Q: What does DFT-LDA give for orthorhombic TaPt2 (Immm)?
A: The electronic density of states near the Fermi level (within about 0.2 eV) is 0.493 states/eV per atom and the mean Fermi velocity ⟨vF⟩ is 6.430 10⁵ m/s.

Task: estimate the DFT (PBEsol) result for rock-salt lead selenide.
Answer: volume per atom 28 Å3/atom
Experimentally, it has a volume of 28.71 Å³/atom (diffraction).

Task: estimate the MACE-MPA-0 (machine-learned potential) result for W2RuAl3 (P63/mmc).
Answer: volume per atom 15 Å3/atom

Task: estimate the DFT-LDA result for trigonal InGaP2 (P3m1) (-2.25% uniaxial strain along [1-100]).
Answer: energy difference ΔE with respect to the unstrained lattice 3.955 meV per atom and tension-positive uniaxial stress -2.489 GPa